{"formula": "CsMn2F6", "sg": "Fd-3m", "xc": "PBE", "magnetic moment [Bohr magnetons per atom]": 1.00}
{"formula": "Cs2MgCrCl6", "sg": "C2/m", "xc": "r2SCAN+rVV10", "maximum atomic magnetic moment μ_max [μB]": 3.42, "saturation magnetisation μ_0M_s [T]": 0.00, "lowest energy among non-FM spin configurations, referenced to FM [meV per magnetic atom]": -1}
{"formula": "Cs2GeI4Br2", "sg": "Imm2", "xc": "r2SCAN with spin-orbit coupling", "Rashba parameter at the conduction band minimum (r2SCAN) [eV Å]": 0.72, "r²SCAN single-axis weight of the spin polarisation at the bottom of the conduction band [%]": 99, "r2SCAN overall share of conduction-band-edge spins along a single axis [%]": 98, "valley splitting Δv of the valence band edge at the r²SCAN level [meV]": 0.000}
{"formula": "Ba2Sr2Hg3O7", "sg": "R-3m", "xc": "r2SCAN", "magnetic moment [Bohr magnetons per atom]": 0.00}
{"formula": "CsFeOSe", "sg": "Ima2", "xc": "r2SCAN", "formation enthalpy [eV/atom]": -1.39}
{"formula": "(As4S4)(NH3)2", "sg": "C2", "xc": "r2SCAN+D4", "formation enthalpy [eV/atom]": -0.23}
{"formula": "MgFe4Al8", "sg": "I4/mmm", "xc": "r2SCAN", "magnetic moment [Bohr magnetons per atom]": 0.57}
{"formula": "H5IO3", "sg": "C2", "xc": "r2SCAN+D4", "magnetic moment [Bohr magnetons per atom]": 0.00}
{"formula": "Li2YScO4", "sg": "Pmc21", "xc": "HSE06", "calculated band gap [eV]": 6.06}
{"formula": "Mn2Pt8Si3", "sg": "I4/mmm", "xc": "r2SCAN", "maximum atomic magnetic moment μ_max [μB]": 4.05, "saturation magnetisation μ_0M_s [T]": 0.00, "magnitude of the spin polarisation P at the Fermi energy [%]": 0.0, "lowest energy among non-FM spin configurations, referenced to FM [meV per magnetic atom]": -95}
{"formula": "Ti4Mn3Fe5", "sg": "P-3m1", "xc": "r2SCAN", "volume [Å^3/atom]": 13.3}
{"formula": "CsBr", "sg": "Cmcm", "experimental value": "CsBr (Pm-3m): band gap = 7.3 eV, density = 4.43 g/cm³ (298 K)", "xc": "HSEsol", "calculated smallest direct gap [eV]": 5.47, "theoretical density [g cm⁻³]": 4.22}
{"formula": "Mg2TiB4O", "sg": "R-3m", "xc": "PBE", "volume [Å^3/atom]": 9.3}
{"formula": "B3SeS4", "sg": "Pm", "xc": "HSE06+D3", "formation enthalpy [eV/atom]": -0.39}
{"formula": "Ba2AgWO6", "sg": "I4/m", "xc": "r2SCAN", "maximum atomic magnetic moment μ_max [μB]": 0.41, "saturation magnetisation μ_0M_s [T]": 0.00, "lowest energy among non-FM spin configurations, referenced to FM [meV per magnetic atom]": -8.4}
{"formula": "OsGa", "sg": "Pm-3m", "xc": "PBE", "volume [Å^3/atom]": 14.1}